compound & symmetry & method & ΔH_f [eV per atom] & experimental value \\
\hline
Zr2Ag2In & Cmmm, #65 & r2SCAN meta-GGA & -0.18 & - \\
KAgHgCl4 & P2_1/m, #11 & r2SCAN+rVV10 & -1.16 & - \\
CaAu2Ga3 & C2/m, #12 & r2SCAN meta-GGA & -0.48 & - \\
YTaIr & Imma, #74 & r2SCAN meta-GGA & -0.62 & - \\
MgRh2Ge & P4/mmm, #123 & r2SCAN meta-GGA & -0.62 & - \\
ZrNb2V9 & R-3m, #166 & r2SCAN meta-GGA & 0.07 & - \\
FeSc2NpO8 & Cmmm & r2SCAN+U & -2.87 & - \\
Cs3CmF6 & P2_1/c, #14 & r2SCAN meta-GGA & -3.44 & - \\
Pt2ZnGa2 & P-3m1 & r2SCAN meta-GGA & -0.63 & - \\
Tl2BaNbBr8 & P2/m, #10 & r2SCAN+rVV10 & -1.32 & - \\
Hf2PTe & P63/mmc & r2SCAN meta-GGA & -1.14 & - \\
La4PtTe3 & Cmmm, #65 & r2SCAN+rVV10 & -1.66 & - \\
Rb5AuO & C2/c & r2SCAN meta-GGA & -0.54 & - \\
Li4SnOsO6 & C2, #5 & r2SCAN meta-GGA & -1.81 & - \\
Zn2CrSbO6 & P2_1/m, #11 & r2SCAN+U & -1.81 & - \\
Hf2N2Te & Immm, #71 & r2SCAN meta-GGA & -1.64 & - \\
Li8CeS6 & R-3, #148 & r2SCAN meta-GGA & -1.61 & - \\
Ca2PdGa2 & C2/m, #12 & r2SCAN meta-GGA & -0.66 & - \\
K2TlCrI6 & R-3 & r2SCAN+U+rVV10 & -0.99 & - \\
CaCoNiGe2 & I-4m2 & r2SCAN meta-GGA & -0.49 & - \\
BaMgRhIn2 & P4/mmm, #123 & r2SCAN meta-GGA & -0.51 & - \\
CdB12H12 & Cc & r2SCAN+rVV10 & -0.17 & - \\
Cs6H5Br & C2/m, #12 & r2SCAN+rVV10 & -0.56 & - \\
Ca2As2O7 & P-1 & r2SCAN meta-GGA & -2.28 & - \\
Cs3Ag2PdCl9 & P-3m1, #164 & r2SCAN+rVV10 & -1.45 & - \\
BaSr3Ag & Pm-3m, #221 & r2SCAN meta-GGA & -0.10 & - \\
FePt3 & Cmmm, #65 & r2SCAN meta-GGA & -0.22 & FePt3 (Pm-3m): formation enthalpy -82.78 kJ/mol (high-temperature direct synthesis calorimetry) \\
LaIrIn4 & Pmma, #51 & r2SCAN meta-GGA & -0.54 & - \\
Y3Ru4Al12 & P6_3/mmc, #194 & r2SCAN meta-GGA & -0.72 & - \\
Zn2In2Ga15 & R-3m, #166 & r2SCAN meta-GGA & 0.14 & - \\
BaSc2Bi2 & I4/mmm, #139 & r2SCAN+rVV10 & -0.86 & - \\
NiCuSn4 & P4/mmm, #123 & r2SCAN meta-GGA & -0.01 & - \\